D022 NbPd3 [I4/mmm] was studied in DFT-r2SCAN, where its a-axis length equals 3.901 Å, its length of lattice vector c equals 8.025 Å, its crystal density equals 11.21 g/cm³ and its average nearest-neighbor distance equals 2.759 Å. Measurements on it find a = 3.895, c = 7.913 Å (D022).

trigonal CaIn2Sn2 [P-3m1] was studied in DFT-HSE06 (remark: doubtful: it includes the strain energy of another functional's geometry), where its formation energy equals -0.27 eV per atom.

rhombohedral Pb5Sn2S5Se2 [R3m] was studied in MACE-MPA-0 (machine-learned potential), where its Voigt–Reuss–Hill shear modulus equals 21.57 GPa, its modulus of elasticity (Hill average) equals 56.11 GPa, its elastic stiffness coefficient c11 equals 75.14 GPa, its elastic stiffness coefficient c12 equals 29.29 GPa, its elastic stiffness coefficient c13 equals 37.50 GPa and its elastic stiffness coefficient c33 equals 63.27 GPa.

monoclinic AgZnGaSe3 [Cm] was studied in DFT-PBEsol, where its Voigt–Reuss–Hill shear modulus equals 21.72 GPa, its modulus of elasticity (Hill average) equals 58.29 GPa, its Poisson's ratio (Hill) equals 0.342, its v_L (polycrystal) equals 4.011 km/s, its transverse elastic wave velocity in the polycrystal equals 1.968 km/s and its elastic Debye temperature θ_D equals 229.1 K.

Ca5Se4Te [I4/m] was studied in DFT-PBEsol, where its elastic Debye temperature θ_D equals 312.8 K.

orthorhombic In4AlSb3As2 [Imm2] was studied in DFT-PBEsol, where its computed band-gap energy equals 0.00 eV.

monoclinic Cd5ZnS4Te2 [Cm] was studied in DFT-r2SCAN, where its m_e* equals 0.14 m_e.

monoclinic Ag2CuGaF6 [C2/m] was studied in DFT (LDA), where its computed band-gap energy equals 1.09 eV.

WN [P63mc] was studied in rVV10 (remark: doubtful: it includes the strain energy of another functional's geometry), where its formation energy equals -0.19 eV per atom. In the lab, WN (δ, WC-type, P-6m2) shows a formation enthalpy of -24.5 kJ/mol, or -0.127 eV/atom (298 K).

orthorhombic YIrZn [Cmcm] was studied in PET-OMAD-S (machine-learned potential), where its lowest zone-center optical phonon frequency (negative if imaginary) equals 84.80 cm⁻¹.

tetragonal Ir3In2Al [P4/mmm] was studied in DFT-PBEsol, where its mean atomic volume equals 15.5 Å³/atom.

orthorhombic Ca3SiO [Imma] (+1% equibiaxial strain in (001)) was studied in PET-MAD-S 1.6 (machine-learned potential), where its lowest zone-center optical phonon frequency (negative if imaginary) equals -32.34 cm⁻¹.

Within DFT-PBEsol, rhombohedral In2Ga5P7 [R3m] is found to have a bulk modulus B of 78 GPa.

TlHF2 [R-3m] (+1% uniaxial strain along [0001], other dimensions held) was studied in DFT-HSE06, where its computed band-gap energy equals 4.92 eV.

Within DFT-PBEsol, tetragonal Sc2HfZnN [P4/mmm] is found to have a ρλ perpendicular to the c-axis of 23.69 10⁻¹⁶ Ω m², a ρλ product along [001] of 15.16 10⁻¹⁶ Ω m², a Poisson's ratio (Hill) of 0.201, a v_L (polycrystal) of 6.096 km/s, a transverse elastic wave velocity in the polycrystal of 3.728 km/s and an elastic Debye temperature θ_D of 483.0 K.

Ce2N2S [P-3m1] was studied in DFT-r2SCAN (remark: doubtful), where its orientationally averaged effective hole mass (harmonic average) equals 1.187 m_e.

Within DFT-PBEsol, TlInPBi [Cc] is found to have a maximum zone-centre vibrational frequency of the computational cell of 298.0 cm⁻¹ and an energy relative to the composition-weighted average of In2PBi and Tl2PBi in their I-42d forms of 3.052 meV atom⁻¹.

Within DFT-PBEsol, ZnO [R3m] is found to have a mean atomic volume of 11.8 Å³/atom. In experiments on ZnO (P63mc), the volume is 11.90 Å³/atom (293 K, diffraction).

cubic NaAu3TiS4 [P-43m] was studied in DFT-r2SCAN, where its crystal density equals 6.237 g/cm³, its average nearest-neighbor distance equals 2.441 Å, its a-axis length equals 5.947 Å and its avg. NN distance at the Au site (4 neighbors) equals 2.504 Å.

triclinic FeN4 [P-1] was studied in DFT-PBEsol, where its magnetization M equals 0.02 Bohr magnetons per atom.

hexagonal Zr2CuZn6 [P6/mmm] was studied in AM05, where its density of electronic states g(E) within roughly 0.2 eV on either side of the Fermi level equals 0.453 states/eV per atom.

Within DFT-PBEsol, Ge3Si2C [I-4m2] (-0.5% biaxial strain in the (001) plane) is found to have a density of electronic states g(E) within roughly 0.2 eV on either side of the Fermi level of 0.056 states/eV per atom, an E_strained − E_unstrained of 0.534 meV atom⁻¹ and a mean in-plane normal stress in the tension-positive convention of -0.914 GPa.

Within DFT-PBEsol, rhombohedral RbBiOTe [R3m] (remark: without LO-TO splitting) is found to have an ω_max(Γ) of 261 cm⁻¹.

Within DFT-PBEsol, monoclinic CdBi2Te2Se2 [C2] is found to have a Voigt–Reuss–Hill shear modulus of 14.79 GPa, a modulus of elasticity (Hill average) of 39.19 GPa, a Poisson's ratio (Hill) of 0.325, a v_L (polycrystal) of 2.772 km/s and a transverse elastic wave velocity in the polycrystal of 1.410 km/s.